{"formula": "WMoP2I2", "sg": "P-6m2", "xc": "PBE+D3(BJ)", "atomic volume [Å³ per atom]": 20}
{"formula": "wurtzite GaAs", "sg": "P6_3mc", "xc": "SevenNet-0 (machine-learned potential)", "atomic volume [Å³ per atom]": 24, "experimental value": "GaAs (F-43m): volume = 22.59 Å³/atom (diffraction)"}